With r2SCAN meta-GGA, we obtain for Sr$_{2}$Ca$_{2}$Bi$_{2}$Se [I4/mmm] (at a pressure of 1 GPa) an atomic volume of 35.0 Å³/atom. With SCAN, we obtain for TlI-type SnS (ε = +1.6% along [010], all other strain components zero) a median of the optical transition energies of 2.831 eV. Calculations on Sr$_{2}$Pt$_{4}$Si$_{3}$ [I-4m2] (-3% (100) biaxial strain, out-of-plane dimension fixed) with r2SCAN meta-GGA yield a reflectivity R(λ = 589 nm) of 45.60 %, a refractive index n (λ = 589 nm) of 2.502, a k at 589 nm of 2.476, a refractive index n (λ = 193 nm) of 1.581 and a k at 193 nm of 1.704. Calculations on Y2C3N6 [C2/m] (+1% uniaxial strain along [010]) with r2SCAN meta-GGA yield an atomic volume of 12.8 Å³/atom. With revTPSS, we obtain for ordered AlTe$_{0.5}$S$_{0.5}$ [P4/mmm] (fixed Hg$_{2}$TeS cell) an electronic density of states near the Fermi level (within about 0.2 eV) of 0.379 states/eV per atom and an avg. Fermi velocity v$_{F}$ of 8.262 10⁵ m/s. Calculations on WS$_{2}$ [R-3m] with GFN1-xTB (tight binding) yield a c$_{13}$ of 19.33 GPa, a c$_{33}$ of 95.02 GPa, a c$_{44}$ of 14.89 GPa and a Poisson's ratio (Voigt–Reuss–Hill average) of 0.240. Calculations on TiCo$_{7}$ [P-6m2] with r2SCAN meta-GGA (remark: doubtful) yield a bulk modulus of 206 GPa. Calculations on TiFe$_{2}$Al [P4/mmm] with DFT-LDA (remark: without LO-TO splitting) yield a highest phonon wavenumber at q = 0 (without LO–TO splitting) of 389 cm⁻¹. With r2SCAN meta-GGA, we obtain for CuGaSi$_{2}$O$_{6}$ [R3] (-2% isotropic strain within the (0001) plane) (remark: doubtful) a hole conductivity effective mass (directional harmonic mean) of 5.687 m_e. With BEEF-vdW, we obtain for C3H6NSb [C2/c] (at 1 GPa) an atomic volume of 12.2 Å³/atom. When C3H6NSb (C2/c) at ambient pressure is measured, the volume is 12.48 Å³/atom (173 K, diffraction). With WC+SOC, we obtain for NbW$_{2}$Ge$_{2}$Si$_{4}$ [Fmm2] an electronic density of states near the Fermi level (within about 0.2 eV) of 0.288 states/eV per atom. With WC, we obtain for Au$_{2}$CuGa [P4/mmm] (fixed Pt$_{2}$CuGa cell) a calculated bandgap of 0.00 eV. Calculations on CaCu$_{2}$In [R-3m] with DFT (PBEsol) yield a formation energy of -0.16 eV per atom. Calculations on Mg2Ge3ZnS6 [P2/m] with HSEsol yield a calculated bandgap of 0.00 eV. Calculations on Hg$_{2}$SO$_{4}$ [P2/c] (-1.6% [010] uniaxial strain) with rev-vdW-DF2 yield an atomic volume of 16.9 Å³/atom. In experiments on unstrained Hg2SO4 (P2/c), the volume is 16.61 Å³/atom (diffraction). Calculations on C4H10N2S4 [P21/c] with vdW-DF3-opt2 yield a wavenumber of the lowest-lying optical phonon at the Brillouin zone centre (negative if imaginary) of 38.02 cm⁻¹.